First-principles data

At the PET-MAD-S 1.6 (machine-learned potential) level, Pt2Al3 [P-3m1] shows an energy of formation of -1.07 eV per atom. Measurements on it find a formation enthalpy of -475 kJ/mol (quoted from the de Boer and Pretorius compilations).
At the GGA-PBEsol level, Sc₃InGa₂N₆ [C2/m, #12] (remark: doubtful: it includes the strain energy of another functional's geometry) shows an energy of formation of -1.19 eV per atom.
At the PBEsol+D3 level, Na₂ZnGeO₄ [C222₁, #20] (remark: doubtful: it includes the strain energy of another functional's geometry) shows an energy of formation of -1.79 eV per atom.
According to PET-OMat-S (machine-learned potential), Mn₂FeCo₃P₃ [Amm2, #38] has an energy of formation of -0.60 eV per atom.